Computed values

Task: estimate the SevenNet-l3i5 (machine-learned potential) result for HfZrFe2Si2 (space group P-62m) (remark: without LO-TO splitting).
Answer: highest zone-center phonon 383 cm⁻¹

Q: What does WC give for Na3In (space group I4/mmm)?
A: The density of states within about 0.2 eV of the Fermi level is 0.550 states/eV per atom and the mean Fermi velocity is 5.728 10⁵ m/s.

Task: estimate the PET-MAD-S 1.6+D3(BJ) (machine-learned potential) result for a freestanding sheet of InSbSeTe2 (+1.5% equibiaxial in-plane strain) (remark: without LO-TO splitting).
Answer: highest zone-center phonon 180 cm⁻¹

Task: estimate the r2SCAN result for ScZnAlO4 (space group R3m, no. 160) (biaxially strained by -1.2% in the (0001) plane).
Answer: volume 10.6 Å³ per atom

Q: What does Stillinger-Weber (force field) give for Zn3S2Se (space group P3m1) (+1% biaxial strain in the (0001) plane)?
A: The energy relative to the unstrained cell is 1.675 meV/atom and the mean in-plane stress, positive in tension is 1.293 GPa.

Task: estimate the PBEsol result for InGa4Al3Sb8 (space group R3m, no. 160) (at a pressure of 4 GPa).
Answer: lattice constant a 4.279 Å, lattice constant c 83.77 Å, density 5.434 g/cm³, mean distance to the nearest neighbour 2.606 Å, shortest distance from Al to its first shell of neighbours 2.612 Å and longest distance from Al to its first shell of neighbours 2.617 Å

Task: estimate the r2SCAN result for W2Si3C5 (space group I-4m2, no. 119) (biaxially strained by -2% in the (001) plane).
Answer: mean in-plane stress, positive in tension -8.012 GPa

Q: What does PW91 give for Ba2MnMoO6 (space group Fm-3m, no. 225) (biaxially strained by +4.5% in the (001) plane)?
A: The magnetic moment is 0.41 μB per atom.

Task: estimate the PBEsol result for Pb2ZrTiO6 (space group P4mm, no. 99) (biaxially strained by -1.2% in the (001) plane).
Answer: hole mass (harmonic mean over directions) 0.495 m_e

Task: estimate the PBE+D4 result for rock-salt BaS (space group Fm-3m).
Answer: volume 32.5 Å³ per atom
When BaS (Fm-3m) is measured, the volume is 32.58 Å³/atom (diffraction).

Q: What does PBEsol give for HfTiGe2 (space group Amm2, no. 38) (shear strain of +1.5% between the [001] and [100] directions)?
A: The mean distance to the nearest neighbour is 2.634 Å, the shortest distance from Ti to its first shell of neighbours is 2.601 Å and the longest distance from Ti to its first shell of neighbours is 3.103 Å.

Q: What does r2SCAN+SOC give for InGaAsBi (space group R3m) (remark: without LO-TO splitting)?
A: The highest zone-center phonon is 231 cm⁻¹.